B1 NaBr, +2% uniaxial strain along [110] / LDA / calculated smallest valence-to-conduction band gap at the same k-point: 3.963 eV; vs observed: unstrained NaBr (Fm-3m): band gap = 7.1 eV
Hf-Mn-Pd compound Hf2MnPd [Fm-3m, #225] / RPA@r2SCAN (remark: doubtful: it includes the strain energy of another functional's geometry) / ΔH_f: -0.36 eV atom⁻¹
ZnCuAgSiSe4 [I-4, #82] / GGA-PBEsol / cell volume per atom: 22.1 A^3/atom
MnCo2Ga3 [P4/mmm], -2.4% biaxial strain in the (110) plane / r2SCAN+rVV10 / D(E) averaged from about 0.2 eV below to about 0.2 eV above E_F: 0.367 states/eV per atom / spin polarization ratio near the Fermi energy: -16.05 % / maximum spin magnetic moment on a single atom: 3.080 μ_B / strain energy: 12.79 meV/atom / mean in-plane stress σ_∥ (positive = tensile): -7.353 GPa
cubic perovskite FeSrO3 [Pm-3m, #221] / PBEsol+DMFT / highest long-lived on-site d-electron moment in the paramagnetic (PM) phase: 3.704 μ_B / instantaneous d-shell moment (maximum over sites): 3.871 μ_B
Cs6OTe2 [Fm-3m] / r2SCAN+D3(BJ)-ATM / m_h* (harmonic average over directions): 0.642 m_0
LaGeN2F [Cmcm] / HSE06 / minimum optical phonon frequency ω_min at the Γ point (imaginary modes negative): 57.53 cm-1
wurtzite MgSe [P6_3mc, #186], -2.4% biaxial strain in the (10-10) plane / WC / strain energy: 5.666 meV/atom / mean in-plane stress σ_∥ (positive = tensile): -1.422 GPa
potassium silver tin fluoride (KAgSnF6) [P312, #149] / r²SCAN / electron effective mass: 0.65 m_0
C38-type AlMnGe / GGA-PBEsol / magnetization M: 0.59 μ_B/atom; vs observed: saturation moment per atom = 0.567 μB (Cu2Sb type, spontaneous moment)
Ge3S2Se [Cmcm, #63] / r²SCAN / electron effective mass: 0.16 m_0
Ga3Cd3Te2SeI3 [P31m, #157] / rVV10 / bulk elastic modulus: 23 GPa
potassium sodium yttrium iodide (K2NaYI6) [R3, #146] / r²SCAN / a-axis lattice constant: 8.443 angstrom / cell parameter along the c axis: 21.27 angstrom / crystal density: 3.610 g/cm^3 / average nearest-neighbour interatomic distance: 3.148 angstrom
HgCu2SiSeS3 [Cm, #8] / r²SCAN / cell volume per atom: 20.0 A^3/atom
AlTiBiLaO6 [R3, #146] / r²SCAN / minimum optical phonon frequency ω_min at the Γ point (imaginary modes negative): 91.55 cm-1
MgCd2Se3 [Cc] / r²SCAN / cell volume per atom: 27.9 A^3/atom
KCuCl2 [I-42d], +0.75% biaxial strain in the (001) plane / r2SCAN+D4 / minimum optical phonon frequency ω_min at the Γ point (imaginary modes negative): 50.70 cm-1 / average high-frequency dielectric constant: 3.167 / polarization-averaged long-wavelength refractive index: 1.780
ZnCaOS [P6_3mc, #186], +0.75% uniaxial strain along [11-20] / GGA-PBEsol / cell volume per atom: 17.0 A^3/atom
francium calcium hydride (Fr2CaH4) [I4/mmm, #139] / r2SCAN+SOC / calculated smallest valence-to-conduction band gap at the same k-point: 3.128 eV
Mo-Al compound Mo3Al5 [Cmmm, #65] / r²SCAN / ΔH_f: -0.19 eV atom⁻¹
rubidium gold oxide (Rb3AuO) [Pm-3m, #221], on the lattice of K3AuO / HSE06 / calculated electronic band gap: 0.82 eV
ordered Mg0.4Zn0.6Se [R3m, #160] / GGA-PBEsol / m_h* (harmonic average over directions): 0.326 m_0 / Voigt–Reuss–Hill shear modulus: 21.06 GPa / modulus of elasticity (Hill average): 56.23 GPa / elastic tensor component C11: 91.54 GPa / elastic tensor component C12: 41.30 GPa
wurtzite ZnSe [P6_3mc, #186], +1% uniaxial strain along [11-20], other dimensions held / rMS-RPBEl / strain energy: 0.874 meV/atom / axial stress under uniaxial loading (tensile positive): 1.059 GPa
tantalum cadmium carbide (Ta2CdC) [P6_3/mmc, #194] / GGA-PBEsol (remark: without LO-TO splitting) / ω_max(Γ): 705 cm-1
SnZnCuLiS2Se2 [P1, #1] / HSE06 / m_h* (harmonic average over directions): 0.504 m_0 / mixing enthalpy with respect to C2 Cu2ZnSnS2Se2 and C2 Li2ZnSnS2Se2: 1.036 meV/atom
2H-SiC [P6_3mc, #186] / HSE06 / calculated smallest valence-to-conduction band gap at the same k-point: 5.159 eV; vs observed: SiC (3C, F-43m): smallest direct gap = 6.0 eV (298 K)
cadmium aluminum boride (CdAlB4) [Immm, #71] / r²SCAN / D(E) averaged from about 0.2 eV below to about 0.2 eV above E_F: 0.135 states/eV per atom / Drude ħω_p (rms average over x, y and z): 7.386 eV / orientationally averaged ρλ figure of merit: 11.61 10⁻¹⁶ Ω m²
barium silver phosphide (BaAgP) [I4_1md, #109] / HISS+SOC / calculated electronic band gap: 1.12 eV
W-Pt-Pd compound WPt4Pd [Pmmm, #47] / GGA-PBEsol / D(E) averaged from about 0.4 eV below to about 0.4 eV above E_F: 0.886 states/eV per atom
MgBaAsF [P4/nmm, #129] / GGA-PBEsol / ΔH_f: -2.09 eV atom⁻¹
Zn4Mg2SrBaGe4 [C2/m, #12] / LDA (remark: doubtful: it includes the strain energy of another functional's geometry) / ΔH_f: -0.35 eV atom⁻¹
Cu-Sn compound CuSn2 [R-3m, #166], on the lattice of AuSn2 / LDA+SOC / D(E) averaged from about 0.2 eV below to about 0.2 eV above E_F: 0.468 states/eV per atom